Simulation summary

VW4Si10 [Fmmm] | HISS | DOS within ~0.4 eV of E_F 0.180 states/eV per atom
TiIrCuAl(110) surface [F-43m], 8.5 Å film | DFT-HSE06 | E_vac − E_F 4.33 eV
Ga2SeSTe [Cc] | SG4 | v_L (polycrystal) 3.200 km s⁻¹ | polycrystalline transverse sound velocity 1.948 km s⁻¹ | Θ_D (elastic) 215.3 K
beta-AgGaO2(100) surface, 5.5 Å film | SCAN+rVV10 (remark: doubtful: it includes the strain energy of another functional's geometry) | γ_surf 1.06 J/m²
Ca2HfIr3 [P63/mmc] | DFT-PBEsol | bulk elastic modulus 146 GPa
WNbSi2P2 [P4mm] | DFT-PBEsol | DOS within ~0.4 eV of E_F 0.320 states/eV per atom
Ba2BiNbO6 [C2/c], zirconium atom occupying a bismuth lattice site, 1 in 4 | DFT-r2SCAN | total spin moment per cell 1 μ_B | maximum atom-resolved spin moment 0.383 μ_B
BaInVF6 [P3m1], neutral vanadium self-interstitial, 27-atom cell | DFT-r2SCAN | total spin moment per cell 11 μ_B | maximum atom-resolved spin moment 2.229 μ_B
PtNi2Te3S3 [R3] | rev-vdW-DF2 | volume 19.3 Å³/atom
Si2CGe [Fmm2], (110) surface, 6.5 Å film | DFT-HSE06 | theoretical band gap 0.58 eV
In3Al3GaP2As5 [Cm] | DFT-PBEsol | isotropic shear modulus μ (Hill approximation) 35.59 GPa | VRH Young's modulus 90.77 GPa | max. Γ phonon freq. (computed cell) 411.8 cm-1 | energy of mixing ΔE_mix (reference states: In3Al4P2As5 and In3Ga4P2As5, both in space group Cm) 1.670 meV atom⁻¹ | ν_VRH 0.275 | H_V (empirical estimate) 5.374 GPa
AgCd2AlTe4 [I-42m] | DFT (LDA) | volume 30.6 Å³/atom
KFeCr2O8 [C2/m] | DFT-r2SCAN (remark: not the ground state) | maximum atom-resolved spin moment 3.987 μ_B
Mg2LaZn2Sn2(11-20) surface [R-3m], 9.4 Å film | DFT-HSE06 | E_vac − E_F 3.87 eV
BaNb4O6 [P4/mmm], lead atom occupying a niobium lattice site (5-fold site), 12.5% Pb | optB86b-vdW | DOS within ~0.4 eV of E_F 0.239 states/eV per atom
SrTa4O11 [P6322] | DFT-HSE06 | a-axis length 6.254 angstrom | lattice parameter c 12.33 angstrom; vs measured: a = 6.254, c = 12.332 Å (295 K, diffraction)
BeCd2SeTe2(010) surface [Imm2], 6.4 Å film | TASK | electron affinity (EA) 3.06 eV
AgHg2BSe4(100) surface [I-4], 11.5 Å film | DFT-HSE06 (remark: doubtful: it includes the strain energy of another functional's geometry) | γ_surf 0.39 J/m²
FeNi5(110) surface [Pmmm], 8.0 Å film | PET-OMat-S (machine-learned potential) | γ_surf 2.05 J/m²
MnIrPtGa [I-4m2] | DFT-PBEsol | DOS within ~0.4 eV of E_F 0.331 states/eV per atom | maximum atom-resolved spin moment 3.472 μ_B
Rb2PtTe2 [C2/m], Fe substituting for Pt, 1 in 7 | optB88-vdW (remark: doubtful: it includes the strain energy of another functional's geometry) | substitution energy 1.36 eV
chalcopyrite CuGaTe2, bismuth atom occupying a gallium lattice site, 1 in 8 | DFT-HSE06 | theoretical largest eigenvalue gap in the neighborhood of the Fermi level 0.933 eV | theoretical energy of the lowest unoccupied state relative to the highest occupied state 0.933 eV; vs measured: undoped CuGaTe2 (chalcopyrite, I-42d): band gap 1.23 eV
Ba2PdCuAl6 [R-3m], neutral copper vacancy defect, 40-atom cell | DFT-r2SCAN | DOS within ~0.4 eV of E_F 0.312 states/eV per atom
Mg2Ag3Cd3 [P-6m2] | DFT-r2SCAN | a-axis length 6.028 angstrom | lattice parameter c 4.811 angstrom